DFT results

| Compound | Symmetry | System | Functional | Remark | Result | expt. |
|---|---|---|---|---|---|---|
| monoclinic CH7N7O4 | Pc, #7 | at p = 4.5 GPa | HSE06+D3 | - | lattice constant a 3.215 Å; lattice constant b 6.948 Å; lattice constant c 13.39 Å; density 2.030 g/cm³; mean distance to the nearest neighbour 1.111 Å; shortest distance from N to its first shell of neighbours 1.004 Å | CH7N7O4 (Pc): a = 3.599 Å (single crystal, 293 K, single-crystal X-ray diffraction, on the paper's own axes) |
| trigonal Cu2HfP2 | P-3m1, #164 | -1.5% equibiaxial strain in (0001) | r2SCAN | - | lattice constant a 3.725 Å; lattice constant c 6.201 Å; density 8.189 g/cm³; mean distance to the nearest neighbour 2.351 Å; shortest distance from P to its first shell of neighbours 2.278 Å; longest distance from P to its first shell of neighbours 2.641 Å | unstrained Cu2HfP2 (P-3m1): a = 3.799, c = 6.16 Å (powder) |
| trigonal ordered In0.125Ga0.375Al0.5N | P3m1, #156 | at p = 3 GPa | HSE06 | - | lattice constant a 3.164 Å; lattice constant c 20.62 Å; density 5.052 g/cm³; mean distance to the nearest neighbour 1.906 Å; shortest distance from N to its first shell of neighbours 1.858 Å; longest distance from N to its first shell of neighbours 2.046 Å | - |
| orthorhombic CBr2Se4 | Pna21, #33 | +1.5% uniaxial deformation along [010] | HSE06+D3 | - | lattice constant a 21.12 Å; lattice constant b 4.508 Å; lattice constant c 8.548 Å; density 3.980 g/cm³; mean distance to the nearest neighbour 2.114 Å; shortest distance from C to its first shell of neighbours 1.828 Å | CBr2Se4 (Pna21): a = 21.169, b = 4.176, c = 8.496 Å (diffraction, on the paper's own axes) |
| Ag2FeSiS4 | Pc | spins parallel | PBEsol | - | lattice constant a 6.347 Å; lattice constant b 6.503 Å; lattice constant c 9.965 Å; density 4.469 g/cm³; mean distance to the nearest neighbour 2.244 Å | Ag2FeSiS4 (monoclinic): density = 4.242 g/cm³ (single crystal, calculated from X-ray cell) |
| monoclinic Cd3Zn3S2Se4 | Pm, #6 | -0.8% equibiaxial strain in (001) | r2SCAN | - | lattice constant a 7.051 Å; lattice constant b 4.059 Å; lattice constant c 10.19 Å; density 5.202 g/cm³; mean distance to the nearest neighbour 2.452 Å; shortest distance from Cd to its first shell of neighbours 2.539 Å | - |
| hexagonal HfNi6Ge6 | P6/mmm, #191 | +0.75% equibiaxial strain in (0001) | r2SCAN | - | lattice constant a 5.106 Å; lattice constant c 7.691 Å; density 9.240 g/cm³; mean distance to the nearest neighbour 2.442 Å; shortest distance from Ni to its first shell of neighbours 2.419 Å; longest distance from Ni to its first shell of neighbours 2.646 Å | - |
| tetragonal Li2MnCl4 | I-42m, #121 | - | PBEsol | - | lattice constant a 5.536 Å; lattice constant c 10.67 Å; density 2.139 g/cm³; mean distance to the nearest neighbour 2.339 Å; shortest distance from Li to its first shell of neighbours 2.363 Å; longest distance from Li to its first shell of neighbours 2.363 Å | - |
| trigonal Zr2Hf2PtSe10 | P3m1, #156 | -0.75% uniaxial deformation along [11-20] | r²SCAN+rVV10 | - | lattice constant a 3.754 Å; lattice constant c 30.34 Å; density 6.866 g/cm³; mean distance to the nearest neighbour 2.642 Å; shortest distance from Se to its first shell of neighbours 2.518 Å; longest distance from Se to its first shell of neighbours 2.690 Å | - |
| Nb11Ta | Cmmm | at 3 GPa | r2SCAN | doubtful: the k-mesh, or the interpolation on it, may be too coarse | lattice constant a 4.656 Å; lattice constant b 13.93 Å; shortest distance from Nb to its first shell of neighbours 2.826 Å; longest distance from Nb to its first shell of neighbours 2.854 Å | - |
| Zr2SiC | P63/mmc | +1% biaxial strain in the (0001) plane | r2SCAN | - | lattice constant a 3.358 Å; lattice constant c 13.45 Å; density 5.625 g/cm³; mean distance to the nearest neighbour 2.454 Å; shortest distance from C to its first shell of neighbours 2.325 Å; longest distance from C to its first shell of neighbours 2.325 Å | - |
| tetragonal RhCo2Ni9 | P4/mmm, #123 | - | PBEsol | - | lattice constant a 3.501 Å; lattice constant c 10.47 Å; density 9.686 g/cm³; mean distance to the nearest neighbour 2.446 Å | - |
| monoclinic Mo6MnFeAl4C4 | Cm, #8 | +2.4% uniaxial deformation along [010] | PBEsol | - | lattice constant a 26.32 Å; lattice constant b 3.042 Å; lattice constant c 5.124 Å; density 6.954 g/cm³; mean distance to the nearest neighbour 2.197 Å; shortest distance from Mn to its first shell of neighbours 1.930 Å | - |
| Ta2SnO6 | C2/m | - | r2SCAN | - | lattice constant a 10.02 Å; lattice constant b 3.853 Å; lattice constant c 7.477 Å; density 7.320 g/cm³; mean distance to the nearest neighbour 1.949 Å; β of the conventional cell 114.9 ° | - |
| Ge6SSe2Te3 | C2/m | - | r2SCAN | - | lattice constant a 21.14 Å; lattice constant b 4.080 Å; lattice constant c 7.033 Å; density 5.849 g/cm³; mean distance to the nearest neighbour 2.821 Å; β of the conventional cell 109.3 ° | - |
| rhombohedral Pb2SiC | R3m, #160 | at p = 1 GPa | r2SCAN | - | lattice constant a 3.373 Å; lattice constant c 52.15 Å; density 8.814 g/cm³; mean distance to the nearest neighbour 2.371 Å; shortest distance from Si to its first shell of neighbours 1.771 Å; longest distance from Si to its first shell of neighbours 2.003 Å | - |
| Rb2NiF5 | P4/mmm | spins ferromagnetic | r2SCAN | - | lattice constant a 5.964 Å; lattice constant c 4.026 Å; density 3.764 g/cm³; mean distance to the nearest neighbour 2.122 Å | - |
| tetragonal Pt5Sn2 | P4/mmm, #123 | - | r2SCAN | - | lattice constant a 4.020 Å; lattice constant c 7.604 Å; density 16.39 g/cm³; mean distance to the nearest neighbour 2.740 Å; shortest distance from Sn to its first shell of neighbours 2.704 Å; longest distance from Sn to its first shell of neighbours 2.843 Å | - |
| hexagonal Mn3Fe | P63/mmc, #194 | - | PBEsol | - | lattice constant a 4.900 Å; lattice constant c 3.914 Å; density 9.004 g/cm³; mean distance to the nearest neighbour 2.413 Å | - |
| tetragonal CoPd4Al5 | P4/mmm, #123 | - | PBEsol | - | lattice constant a 2.993 Å; lattice constant c 15.13 Å; density 7.589 g/cm³; mean distance to the nearest neighbour 2.585 Å | - |
| cubic Li3Sn | Fm-3m, #225 | - | PBEsol | - | lattice constant a 6.504 Å; density 3.368 g/cm³; mean distance to the nearest neighbour 2.816 Å | - |
| triclinic C4H12Br6O4Ta2 | P-1, #2 | -4.5% equibiaxial strain in (001) | HSE06+D3 | - | lattice constant a 6.334 Å; lattice constant b 6.932 Å; lattice constant c 9.697 Å; density 3.996 g/cm³; mean distance to the nearest neighbour 1.489 Å; shortest distance from Ta to its first shell of neighbours 1.813 Å | C4H12Br6O4Ta2 (P-1): a = 6.51, b = 7.174, c = 9.206 Å (100 K, X-ray diffraction, on the paper's own axes) |
| monoclinic PdNi7Si8 | Cm, #8 | -1% equibiaxial strain in (010) | r2SCAN | - | lattice constant a 11.20 Å; lattice constant b 6.749 Å; lattice constant c 5.165 Å; density 6.314 g/cm³; mean distance to the nearest neighbour 2.276 Å; shortest distance from Ni to its first shell of neighbours 2.242 Å | - |
| SrSnO3 | Imma | +1% biaxial strain in the (100) plane | HSE06 | - | lattice constant a 5.681 Å; lattice constant b 8.131 Å; lattice constant c 5.814 Å; density 6.290 g/cm³; mean distance to the nearest neighbour 2.156 Å; shortest distance from O to its first shell of neighbours 2.058 Å | unstrained SrSnO3 (orthorhombic, Pnma): density = 6.56 g/cm³ (powder, X-ray density) |